Calculated properties

| Crystal | Symmetry | Case | Method | Remark | Computed E_gap [eV] | experiment |
|---|---|---|---|---|---|---|
| CsBiGeS4 | P21/c | - | HSE06, corrected for spin-orbit coupling | - | 2.51 | CsBiGeS4 (monoclinic): band gap = 2.28 eV |
| RhSi | P21/c | - | revTPSS | - | 0.00 | - |
| CuNb3O8 | P21/c | geometry optimized with r2SCAN | an optimally tuned hybrid with spin-orbit coupling | - | 1.98 | band gap = 1.3 eV (300 K) |
| omeiite (OsAs2) | - | geometry optimized with r2SCAN | DD-r2SCANH with spin-orbit coupling | - | 1.02 | optical gap = 0.9 eV (at 300 K, by optical reflection, on a polycrystal) |
| tetragonal TlS | I4/mcm | - | AM05 | - | 0.52 | band gap = 0.94 eV (thermal gap from electrical transport) |
| crednerite CuMnO2 | - | - | optB88-vdW | - | 0.57 | - |
| CsDyZnTe3 | Cmcm | structure relaxed with r2SCAN+rVV10 | CAM-B3LYP | 4f levels left out | 4.61 | band gap = 2.12 eV (orthorhombic, approximate) |
| NaInO2 | R-3m | geometry optimized with r2SCAN | G0W0@r2SCAN | - | 4.23 | band gap = 3.9 eV (powder) |
| Ba2YCu4O8 | Cmmm | - | RPBE | - | 0.00 | - |
| orthorhombic ZnAs | - | geometry optimized with r2SCAN | r2SCAN with spin-orbit coupling | - | 0.61 | band gap = 0.9 eV (diffuse reflectance) |
| monoclinic CuF2 | - | - | r2SCAN-L | - | 0.93 | - |
| rock-salt VO | Fm-3m | - | rVV10 | - | 0.63 | - |
| BaMnO3 | P63mc | based on the r²SCAN + U crystal structure | HISS | - | 4.56 | - |
| Y3Sc2Al3O12 garnet | - | geometry optimized with r2SCAN | r2SCANh | - | 5.86 | band gap = 6.0 eV (garnet, 298 K) |
| Zn2P2S6 | C2/m | structure relaxed with r2SCAN+rVV10 | HSE06 hybrid DFT | - | 3.18 | band gap = 3.5 eV |
| cubic CsSnCl3 | Pm-3m | on the r2SCAN+rVV10 structure | r2SCANh | - | 1.18 | band gap = 2.83 eV (cubic perovskite, powder, 300 K, UV-visible diffuse reflectance) |